First-principles data

| formula | symmetry | case | expt. | functional | remark | result |
|---|---|---|---|---|---|---|
| Ni3Cu3Sn2 | Pm | -3% biaxial strain in the (001) plane | - | LDA | - | electronic DOS in a window of about ±0.2 eV centered on the Fermi energy 0.454 states/eV per atom; E$_{strained}$ − E$_{unstrained}$ 16.00 meV per atom; average in-plane stress (tensile positive) -6.125 GPa |
| cubic ZnCd$_{3}$Te$_{4}$ | No. 215 | -3.6% uniaxial strain along [110] | - | LDA | - | V/N 31 Å³ per atom |
| tetragonal BaPbTiSnO$_{6}$ | No. 131 | - | - | GGA-PBE | - | V/N 13 Å³ per atom |
| trigonal B$_{2}$NP | No. 156 | - | - | GFN1-xTB (tight binding) | without LO-TO splitting | ω$_{max}$(Γ) 938 cm^-1 |
| 3C-SiC | F-43m | - | volume = 10.35 Å³/atom (diffraction) | PBE+D3(BJ) | - | V/N 10 Å³ per atom |
| TaRuNiCo | Pmmm | - | - | LDA | - | electronic DOS in a window of about ±0.2 eV centered on the Fermi energy 1.022 states/eV per atom; Fermi velocity averaged over the Fermi surface 2.747 10⁵ m/s; spin polarization near the Fermi level 1.27 %; maximum site-projected spin moment 0.385 μ_B |
| monoclinic YScBN$_{3}$ | No. 12 | - | - | MS2 | - | orientationally averaged effective hole mass (harmonic average) 1.226 m_0 |
| trigonal CaCdZnS$_{3}$ | No. 156 | - | - | PBEsol+D3 | - | V/N 24 Å³ per atom |
| Cd | Im-3m | - | - | LDA | doubtful | Fermi velocity averaged over the Fermi surface 14.12 10⁵ m/s |
| Y2SbBi | R-3m | - | - | PET-OMat-S (machine-learned potential) | - | V/N 31 Å³ per atom |
| monoclinic Na$_{2}$InCrO$_{4}$ | No. 12 | - | - | GGA-PBE | - | shortest bond length from Cr to its first coordination sphere 2.064 Å; largest Cr–ligand distance in the first coordination shell 2.071 Å |
| monoclinic HfO$_{2}$ | No. 12 | -1.6% biaxial strain in the (100) plane | - | r²SCAN | doubtful | orientationally averaged effective hole mass (harmonic average) 3.500 m_0 |
| orthorhombic BaSrZrHfO$_{6}$ | No. 47 | - | - | SevenNet-0 (machine-learned potential) | - | V/N 15 Å³ per atom |
| GaSb | - | -1.5% uniaxial strain along [111] | GaSb (F-43m): highest zone-centre phonon = 226 cm⁻¹ (by Raman scattering, on a bulk sample) | LDA | without LO-TO splitting | ω$_{max}$(Γ) 233 cm^-1 |
| monoclinic SbNb$_{2}$BiO$_{10}$ | No. 6 | - | - | r²SCAN | doubtful | electronic DOS in a window of about ±0.4 eV centered on the Fermi energy 0.153 states/eV per atom |
| Ag6GeMoS8 | Pm | - | - | GGA-PBEsol | - | CBM effective mass 0.96 m_0 |